DFT results

Crystal & Symmetry & System & Method & Remark & Result & experiment \\
\hline
Li2TaSbO6 & P4/m & P = 12 GPa & PBE & - & calculated lowest direct band-gap energy E_dir 2.694 eV & - \\
B2 YAu & - & - & WC & - & DOS within ~0.2 eV of E_F 0.606 states/eV per atom; average v_F 6.109 10⁵ m/s; intraband plasma frequency ω_p (isotropic average) 5.398 eV; ρ × λ (directional average) 11.74 10⁻¹⁶ Ω m² & - \\
Ga5As4Sb & Cm & [010] axis strained uniaxially by -1.5% & GFN1-xTB (tight binding) & - & E_strain 1.361 meV atom⁻¹; uniaxial tensile stress (negative in compression) -1.182 GPa & - \\
Sn3SiGe4 & P3m1 & - & r2SCAN & - & V/N 27 Å³/atom & - \\
NaTiNCl & R3m & - & revPBE & - & average v_F 1.609 10⁵ m/s; largest local magnetic moment (spin contribution) 0.916 μB & - \\
Pb2BiNbO6 & Amm2 & - & PBEsol & - & average electron effective mass 0.55 m0 & - \\
GaAlN2 & P3m1 & P3m1 order with 33% unlike pairs & PET-OMAD-S+D3(BJ) (machine-learned potential) & - & total energy with respect to the P3m1 configuration with 17% unlike-atom pairs 0.512 meV atom⁻¹ & - \\
Cs2Rb2Cl3Br & P4mm & -0.8% biaxial strain in the (100) plane & PBE & - & lowest optical phonon frequency at Γ (imaginary shown as negative) 29.63 cm-1; orientationally averaged electronic relative permittivity ε_r,∞ 2.736 & - \\
wurtzite CdSe & P63mc & +1.6% biaxial strain in the (11-20) plane, other dimensions held & PBE & - & E_strain 4.630 meV atom⁻¹; half-trace of the in-plane stress tensor (compression negative) 1.502 GPa & - \\
wurtzite BeO & P63mc & +0.5% biaxial strain in the (0001) plane & PBEsol & without LO-TO splitting & highest Γ-point phonon frequency 865 cm-1 & unstrained BeO (bromellite, P63mc): highest zone-centre phonon = 1097 cm⁻¹ (Raman) \\
Sc2Ga2Al3N7 & Cm & -3.6% equibiaxial strain in (001) & PET-OMAD-S+D3(BJ) (machine-learned potential) & - & V/N 9 Å³/atom & - \\
cubic perovskite LaAlO3 & - & [001] axis strained uniaxially by -3% & RPBE & - & calculated energy gap 3.3 eV & unstrained LaAlO3 (rhombohedral perovskite, R-3c): band gap = 5.5 eV (single crystal, 300 K, VUV optical absorption) \\